Calculated properties

compound & space group & case & functional & remark & result & expt. \\
\hline
GaScAl2O6 & Imm2 & - & PBEsol & - & εs 57.7 & - \\
Cu & - & - & r2SCAN & - & bulk elastic modulus 162 GPa & bulk modulus 138 GPa (fcc) \\
Co3PtSi4 & R3, rhombohedral & - & PBE & - & elastic stiffness constant C33 351.8 GPa; elastic stiffness constant C44 78.31 GPa & - \\
CoBi2Te4 & - & sheet & PBEsol & - & net spin moment 0.14 μB/atom & - \\
SnSi3O8 & C2/m & +3% shear strain between [100] and [010] & LDA & - & me* 0.35 m_0 & - \\
LiMnAsO4 & I-4 & +1.6% uniaxial strain along [001] & PBE & - & me* 0.45 m_0 & - \\
fluorite-type AuAl2 & - & - & PET-OMat-S (machine-learned potential) & - & V/N 18.5 Å³ per atom & volume 18.00 Å³/atom (diffraction) \\
Ni2RuCuAl2 & P-4m2, tetragonal & at p = 5 GPa & PBEsol & - & volumetric strain -3.289 % & - \\
Si3CGe2 & P3m1 & +2.25% biaxial strain in the (0001) plane & PBEsol & - & E_strained − E_unstrained 9.189 meV/atom; mean in-plane normal stress in the tension-positive convention 3.877 GPa & - \\
Y2Sc3N5 & R-3m & - & PET-OMAD-S (machine-learned potential) & - & bulk elastic modulus 183 GPa & - \\
LuNbSe6 & Pm & at 4 GPa & PBEsol & - & electronic DOS in a window of about ±0.2 eV centered on the Fermi energy 0.251 states/eV per atom & - \\
TeCrO6 & Pm & on the lattice of WCrO6 & PBE+D3(BJ) & - & average nearest-neighbor distance 1.736 Å; mean bond length between the Te site and its 4 nearest neighbours 1.917 Å & - \\
YSc2Al2N5 & R3m, rhombohedral & - & MACE-MPA-0 (machine-learned potential) & - & bulk elastic modulus 203 GPa & - \\
willemite-II Si3N4 & I-43d, cubic & at p = 15 GPa & PET-OMat-S (machine-learned potential) & - & V/N 9.2 Å³ per atom & Si3N4 (P63/m) at ambient pressure: volume 10.39 Å³/atom (200 K, diffraction) \\
Cr3Se4 & C2/m, monoclinic & same cell size and shape as Cr3Te4 & PBE & - & net spin moment 1.43 μB/atom & - \\
VAlSe3 & R32, rhombohedral & - & PBEsol & - & net spin moment 0.40 μB/atom & - \\
CaZnCl4 & P2/m & - & GW (G₀W₀@PBE) & - & calculated Eg 6.09 eV & - \\
B2NAs & P-4m2, tetragonal & biaxially strained by -1% in the (110) plane & r2SCAN & - & lattice parameter a 2.984 Å; unit cell dimension c 4.236 Å; density ρ 4.867 g/cc; average nearest-neighbor distance 1.775 Å; shortest As–X distance (X in the first shell) 1.967 Å; maximum first-shell As–neighbour separation r_max 1.967 Å & - \\
L10 PtFe & P4/mmm, tetragonal & ε_biax = -4.5% in the (110) plane, all other strains zero & PBEsol & not the ground state & average nearest-neighbor distance 2.523 Å; shortest Fe–X distance (X in the first shell) 2.523 Å; maximum first-shell Fe–neighbour separation r_max 2.640 Å & - \\
zinc-blende ZnS & - & biaxially strained by +1% in the (001) plane & GW (G₀W₀@LDA) & - & calculated lowest direct bandgap 3.298 eV & unstrained ZnS (cubic, F-43m): band gap 3.68 eV (298 K) \\
NaNbS2 & P6_3/mmc, hexagonal & biaxially strained by -3% in the (11-20) plane & PBEsol & - & V/N 16.8 Å³ per atom & unstrained NaNbS2 (P63/mmc): volume 17.81 Å³/atom (diffraction) \\
RuSi2 & Fm-3m, cubic & - & LDA & - & electronic DOS in a window of about ±0.2 eV centered on the Fermi energy 0.728 states/eV per atom; average Fermi velocity 5.806 10⁵ m/s & - \\
AgLi2N & P4/mmm, tetragonal & - & PET-OMat-S (machine-learned potential) & - & elastic stiffness constant C44 15.32 GPa; νH 0.296; polycrystalline longitudinal sound velocity 4.714 km/s; polycrystalline shear wave velocity 2.537 km/s; Debye temperature from elastic constants 334.4 K & - \\
AsGaSe2Te & R3m, rhombohedral & - & PBE+D3(BJ) & - & formation energy -0.26 eV per atom & - \\
B2 AgZn & - & - & PBEsol & - & electronic DOS in a window of about ±0.2 eV centered on the Fermi energy 0.242 states/eV per atom; average Fermi velocity 14.68 10⁵ m/s & - \\
C & Fd-3m, cubic & biaxially strained by -1% in the (001) plane & PBE & - & V/N 5.6 Å³ per atom & unstrained C (Fd-3m): volume 5.67 Å³/atom (313 K, diffraction) \\
Cs2PNO6 & Pm & - & SevenNet-0 (machine-learned potential) & - & bulk elastic modulus 14 GPa & - \\
Ga4Cl7 & R-3m, rhombohedral & at p = 4 GPa & HSE06@PBE & - & calculated Eg 3.81 eV & - \\
Ni3AgBi & P-6m2, hexagonal & - & MACE-MPA-0 (machine-learned potential) & - & bulk elastic modulus 94 GPa & - \\
Ti2CdSi & Imma, orthorhombic & - & PBEsol & - & density ρ 6.162 g/cc; average nearest-neighbor distance 2.692 Å; lattice parameter a 7.786 Å; length of lattice vector b 7.928 Å; unit cell dimension c 8.250 Å & - \\
ordered Hf0.25Ti0.75O2 & Immm, orthorhombic & biaxially strained by +1.5% in the (001) plane & PBEsol & - & maximum first-shell O–neighbour separation r_max 2.079 Å; out-of-plane strain ε⊥ for the (001) orientation -0.504 % & - \\
Pb2Zn2SSe3 & Pm, monoclinic & - & PBE & - & harmonic average of the effective mass of holes over crystal directions 0.339 m_0 & - \\